Ba3Ta2Se9 (P21/c): calculated and measured properties

### Band gap
| source | value | notes |
|---|---|---|
| experiment | 1.6 eV | monoclinic Ba3TM2Se9 type, powder, 298 K, UV-vis diffuse reflectance |
| DFT (LDA) | 0.99 eV | calculated |
| DFT (r2SCAN) | 1.61 eV | calculated |
| PBE0, on the r²SCAN+rVV10 structure | 2.58 eV | calculated |
| PBE+D3 | 1.14 eV | calculated |
| rev-vdW-DF2 | 1.16 eV | calculated |
| r²SCANh, on the r²SCAN+rVV10 structure | 2.02 eV | calculated |
| PBE0 | 2.58 eV | calculated |
| hybrid DFT (HSE06) | 1.91 eV | calculated |
| PBEsol with its own U and V, on the r²SCAN+rVV10 structure | 1.55 eV | calculated |
| DFT (PBEsol) | 1.08 eV | calculated |
| DFT (PBE) | 1.29 eV | calculated |
| r²SCAN-L | 1.49 eV | calculated |
| r²SCAN, corrected for spin-orbit coupling | 1.58 eV | calculated |
| vdW-DF-cx | 1.09 eV | calculated |

### Volume
| source | value | notes |
|---|---|---|
| experiment | 28.37 Å³/atom | 273 K, diffraction |
| HSEsol | 27.94 Å³/atom | calculated |
| DFT (PBEsol) | 27.61 Å³/atom | calculated |
| DFT (LDA) | 26.5 Å³/atom | calculated |
| vdW-DF2 | 32.09 Å³/atom | calculated |
| DFT (PBE) | 29.75 Å³/atom | calculated |
| HSE06+D3 | 26.86 Å³/atom | calculated |
| r²SCAN+D3 | 28.48 Å³/atom | calculated |
| LAK | 30.76 Å³/atom | calculated |
| r²SCAN+D4 | 28.82 Å³/atom | calculated |
| DFT (r2SCAN) | 29.36 Å³/atom | calculated |
| vdW-DF-cx | 27.62 Å³/atom | calculated |
| hybrid DFT (HSE06) | 29.35 Å³/atom | calculated |
| optB86b-vdW | 28.14 Å³/atom | calculated |
| PBE0 | 29.3 Å³/atom | calculated |